Calculated properties

formula & symmetry & system & functional & remark & result & expt. \\
\hline
VPd2Ag & P4/mmm, no. 123 & - & r2SCAN meta-GGA & - & elastic constant C13 130.6 GPa; elastic constant C33 217.1 GPa; elastic constant C44 73.63 GPa; Poisson's ratio (Hill) 0.342; vL (polycrystal) 4.838 km s⁻¹; vt (polycrystal) 2.369 km s⁻¹ & - \\
cubic strontium ferrate(IV) & - & - & DFT-LDA & - & volume per atom 10.5 Å^3/atom & - \\
CsMgAgSe2 & Cmme, no. 67 & - & N12 & - & static dielectric constant ε0 10.3 & - \\
In3Al2As3Sb2 & R3m, no. 160 & - & MACE-MPA-0 (machine-learned potential) & - & G_Hill 20.28 GPa; modulus of elasticity (Hill average) 53.38 GPa; elastic constant C11 81.19 GPa; elastic constant C12 33.41 GPa; elastic constant C13 29.76 GPa; elastic constant C33 87.40 GPa & - \\
Ag2Cu3In & P-62m, no. 189 & - & DFT (PBEsol) & - & electronic DOS in a window of about ±0.2 eV centered on the Fermi energy 0.299 states/eV per atom; G_Hill 35.61 GPa; modulus of elasticity (Hill average) 97.67 GPa; elastic constant C11 171.9 GPa; elastic constant C12 121.9 GPa; elastic constant C13 85.18 GPa & - \\
Ga4PAsSb2 & Pmm2, no. 25 & +0.75% uniaxial strain along [010] & SevenNet-0+D3(BJ) (machine-learned potential) & - & frequency of the lowest Γ-point optical mode (negative values denote imaginary frequencies) 50.14 1/cm & - \\
GaAlP2 & P-4m2 & at 1.5 GPa & r2SCAN meta-GGA & without LO-TO splitting & top zone-centre optical mode 449 1/cm & - \\
KAg2PTe4 & I-42m, no. 121 & - & DFT (PBEsol) & - & effective mass of electrons 0.13 m0 & - \\
Cs2CdSnI6 & Fm-3m, no. 225 & - & WC & - & effective mass of electrons 0.18 m0 & - \\
KLiCu2Br4 & I222, no. 23 & -0.5% uniaxial strain along [010] & rev-vdW-DF2 & - & calculated smallest direct gap 2.635 eV & - \\
L12 PtCu3 & - & - & AM05 & - & volume per atom 12.3 Å^3/atom & - \\
Ta4GeSi7 & P4mm & - & DFT (PBEsol) & - & B0 189 GPa & - \\
nickel sulphide & F-43m, no. 216 & - & DFT (PBEsol) & without LO-TO splitting & top zone-centre optical mode 358 1/cm & NiS (R3m): highest zone-centre phonon = 370 cm⁻¹ (Raman) \\
In4Al3P6Sb & Cm, no. 8 & - & HISS+SOC & - & calculated bandgap 2.10 eV & - \\
TiRhAs & F-43m & - & PET-OMAD-S (machine-learned potential) & - & B0 175 GPa & - \\
Mg3CdTe4 & P-43m, no. 215 & - & DFT (PBEsol) & - & volume per atom 33.6 Å^3/atom & - \\